Ti3Mo2 (space group R-3m, rhombohedral), +1% biaxial strain in the (0001) plane by HSE => calculated VBM–CBM gap 0.00 eV
Ta2NbWGe2Si6 (space group I4mm, tetragonal) by r²SCAN+SOC => calculated VBM–CBM gap 0.00 eV
CuCNS (space group P63mc, hexagonal) by HSE => calculated VBM–CBM gap 3.23 eV; vs measured: band gap 3.6 eV
Mg6SSe5 (space group C2/m, monoclinic) by r²SCANh => calculated VBM–CBM gap 3.12 eV
Li2HgSiSe3Te (space group Cm) by HSE => calculated VBM–CBM gap 1.78 eV
Al3P2As (space group I-4m2), +1% biaxial strain in the (110) plane by HSE06@PBE => calculated VBM–CBM gap 2.05 eV
LuSbSe (space group I4/mmm) by HISS => calculated VBM–CBM gap 0.00 eV
NbNO (space group C2/m, monoclinic) by AK13 => calculated VBM–CBM gap 1.95 eV; vs measured: NbNO (P21/c): optical gap 2.1 eV (at an unstated temperature, on a film)
MgCdZn5Se7 (space group R3m, rhombohedral) by HSE => calculated VBM–CBM gap 2.11 eV
CdGa2SiO6 (space group R3, rhombohedral) by DD-RSH-CAM => calculated VBM–CBM gap 5.68 eV
ScAl2CNO (space group R-3m, rhombohedral) by HSE => calculated VBM–CBM gap 1.10 eV
TiNbSiC (space group P-6m2, hexagonal) by r²SCAN => calculated VBM–CBM gap 0.00 eV
InGaAs2 (space group Cm, monoclinic), on the lattice of InGaSb2 by HSE => calculated VBM–CBM gap 0.00 eV; vs measured: Ga0.5In0.5As (alloy): band gap 0.8 eV (polycrystal, 100 K, direct, n = 5e16 to 2.5e18 cm-3, photoconductivity)
Nb2GaC MAX phase (space group P63/mmc, hexagonal) by r²SCAN+rVV10 => calculated VBM–CBM gap 0.00 eV
Ge3Sn6C (space group R3m), at 1.5 GPa by GGA-PBEsol => calculated VBM–CBM gap 0.00 eV
Mg6Hf2ZrIn3 (space group C2/m, monoclinic), at 4 GPa by SCAN+rVV10 => calculated VBM–CBM gap 0.00 eV
MgPt2Ni (space group Cmmm, orthorhombic), +2.25% shear strain between [010] and [100] by AM05 => calculated VBM–CBM gap 0.00 eV
Fr6S2IBr (space group P-6m2, hexagonal) by GGA-PBEsol => calculated VBM–CBM gap 1.50 eV
SrCaNCl (space group R3m, rhombohedral) by DFT-LDA => calculated VBM–CBM gap 1.99 eV
TiWN2 (space group I41/amd, tetragonal) by DFT-LDA => calculated VBM–CBM gap 0.00 eV
BiAlO3 (space group P4mm) by HSE => calculated VBM–CBM gap 2.97 eV
Sr2NF (space group Fd-3m, cubic) by r²SCAN+D3(BJ)-ATM => calculated VBM–CBM gap 1.75 eV
ScZn3 (space group Pm-3m, cubic) by HSE => calculated VBM–CBM gap 0.00 eV
MgGa2PbN4 (space group I-42m, tetragonal), on the lattice of MgGa2SnN4 by mTASK => calculated VBM–CBM gap 1.58 eV
Ti4Cr (space group I4/m, tetragonal) by r²SCAN => calculated VBM–CBM gap 0.00 eV
FeCuN (space group P4/nmm, tetragonal), at 4 GPa by HSE => calculated VBM–CBM gap 0.00 eV
InAl2NP2 (space group Imm2), +1.5% biaxial strain in the (001) plane by GGA-PBEsol => calculated VBM–CBM gap 0.86 eV
MgZn2As2 (space group P-3m1) by HSE => calculated VBM–CBM gap 0.68 eV
CdAs2 (space group I4122, tetragonal), -2.4% uniaxial strain along [110], other dimensions held by M06-HF => calculated VBM–CBM gap 5.39 eV; vs measured: unstrained CdAs2 (I4122): band gap 1.0 eV (298 K)
2H-YCuO2 (space group P63/mmc, hexagonal) by HSE => calculated VBM–CBM gap 3.97 eV; vs measured: YCuO2 (phase not stated): optical gap 3.5 eV
InAl5AsSb5 (space group P3m1, trigonal), at 3 GPa by MS1 => calculated VBM–CBM gap 0.93 eV
Ta4Co3 (space group P6/mmm, hexagonal) by HSE12s+SOC => calculated VBM–CBM gap 0.00 eV